Simulation summary

According to PET-OMat-S (machine-learned potential), KTmS<sub>2</sub> (space group R-3m, no. 166) has an average volume per atom of 25 Å³ per atom. Experimentally, it has a volume of 24.92 Å³/atom (293 K, diffraction).

According to PET-MAD-S 1.6 (machine-learned potential), the (001) surface of Ti2Ta2Nb2C3 (space group C2/m) (21.7 Å film) has a surface formation energy of 2.5 J/m2.

According to rVV10, a neutral Pb vacancy in La2PbSnO6 (space group R3) (40-atom cell, from the pure elements) (remark: doubtful: it includes the strain energy of another functional's geometry) has an E<sub>f</sub> of 2.5 eV.

At the PBEsol level, B2 PdCu (space group Pm-3m, no. 221) shows a density of states within about 0.4 eV of the Fermi energy of 1.097 states/eV per atom.

According to PBEsol, manganese at the iron position (site 2 of 2) in hexagonal BaFeO<sub>3</sub> (substitution level 1/6) has a density of states within about 0.4 eV of the Fermi energy of 0.303 states/eV per atom, a spin polarization around the Fermi energy of -2.81 %, a net spin magnetic moment per cell of 20.84 μ_B and a largest local magnetic moment (spin contribution) of 3.517 μ_B.

At the r2SCAN level, NdCoGe<sub>2</sub> (space group Cmcm, no. 63) shows a magnetic moment per atom of 0.8 μB/atom.

At the HSE06 level, Pt<sub>4</sub>Ag (space group R-3m, no. 166) shows a density of states within about 0.4 eV of the Fermi energy of 0.882 states/eV per atom.

According to PBEsol, Ti2NbPd8 (space group C2/m) has a lowest optical phonon frequency at Γ (imaginary shown as negative) of 91.06 1/cm.

According to HSE06, antimony at the selenium position (next to 1 Mo and 2 Ti) in TiMo<sub>3</sub>Se<sub>3</sub>Te<sub>5</sub> (space group P1, no. 1) (substitution level 1/6) has a density of states within about 0.4 eV of the Fermi energy of 0.297 states/eV per atom.

According to HISS, the (110) surface of NbW3Mo2 (space group Imma) (6.1 Å film) has a WF of 4.0 eV.

At the vdW-DF3-opt2 level, a neutral silver vacancy (site 2 of 3) in Ag<sub>2</sub>SnSe<sub>3</sub> (space group Fdd2, no. 43) (24-site supercell, all Δμ = 0 relative to the elemental phases) (remark: doubtful: it includes the strain energy of another functional's geometry) shows an E<sub>f</sub> of 0.4 eV.

According to r2SCAN+rVV10, W substituting for Mo (next to 6 Al and 8 Mo) in Mo4Al3 (space group I4/mmm) (1 in 20) has a density of states within about 0.4 eV of the Fermi energy of 0.489 states/eV per atom.

At the SCAN0 level, B<sub>8</sub>N<sub>3</sub>P<sub>4</sub>As (space group Pmm2, no. 25) shows a computed widest band gap in the vicinity of the Fermi level of 2.163 eV and a computed HOMO-LUMO energy gap ΔE<sub>HL</sub> of 2.163 eV.

According to r2SCAN, lutetium at the zirconium position in HfZrTi<sub>2</sub>Si<sub>8</sub> (space group Pmm2, no. 25) (substitution level 1/4) has a density of states within about 0.4 eV of the Fermi energy of 0.233 states/eV per atom.

At the r2SCAN level, a 2D form of ordered GaTe$_{0.25}$Se$_{0.25}$S$_{0.5}$ shows a direction-averaged hole mass m<sub>h</sub> (harmonic mean) of 0.232 m_0, a frequency of the highest optical mode at Γ in the computed cell of 340.1 1/cm and an enthalpy of mixing from the two-dimensional end members Ga<sub>2</sub>SeS and Ga<sub>2</sub>TeS of the same structure type of 8.617 meV/atom.

According to PBEsol, a neutral zinc vacancy (site 5 of 5) in CdZn<sub>5</sub>SSe<sub>5</sub> (space group P3m1, no. 156) (36-site supercell, all Δμ = 0 relative to the elemental phases) has an E<sub>f</sub> of 3.4 eV.

According to HISS, a (11-20)-oriented surface of Zr<sub>4</sub>CN<sub>3</sub> (space group P-3m1, no. 164) (8.0 Å thin film) has a WF of 3.7 eV.

According to HSE06, MnSn (space group P6/mmm, no. 191) has a magnetic moment per atom of 1.8 μB/atom.

At the HISS+SOC level, a (110)-oriented surface of V<sub>3</sub>Ir (space group Fm-3m, no. 225) (8.4 Å thin film) (remark: doubtful: it includes the strain energy of another functional's geometry) shows a surface formation energy of 3.3 J/m2.

According to rVV10, iodine at the selenium position (site 3 of 5) in Mo<sub>3</sub>VSe<sub>7</sub>Te (space group Cm, no. 8) (substitution level 1/28) has a density of states within about 0.4 eV of the Fermi energy of 0.437 states/eV per atom.

At the r2SCAN level, tungsten at the niobium position (site 1 of 2) in HfZrNb<sub>2</sub>N<sub>4</sub> (space group P3m1, no. 156) (substitution level 1/8) shows a length of lattice vector a of 3.049 Å, a unit-cell parameter c of 11.09 Å, a ⟨d⟩ from the doped site to its 6 NNs of 2.183 Å and a relative variation of the volume per atom of -0.482 %.

At the PBEsol level, a (100)-oriented surface of La<sub>2</sub>Cu<sub>2</sub>Ga (space group Immm, no. 71) (4.3 Å thin film) shows a density of states within about 0.2 eV of the Fermi energy of 1.132 states/eV per atom.

At the r2SCAN level, the (100) surface of CaPdBi (space group Pnma) (7.4 Å film) shows a density of states within about 0.2 eV of the Fermi energy of 0.552 states/eV per atom.

At the LDA level, Ba₄TeSeI₂ (space group Cmmm) shows a density of states within about 0.4 eV of the Fermi energy of 0.438 states/eV per atom.